Benchmark for CeAuIn (P-62m)

### Volume
| source | value | notes |
|---|---|---|
| experiment | 24.27 Å³/atom | diffraction |
| DFT (PBE) | 24.85 Å³/atom | calculated |
| DFT (r2SCAN) | 24.78 Å³/atom | calculated |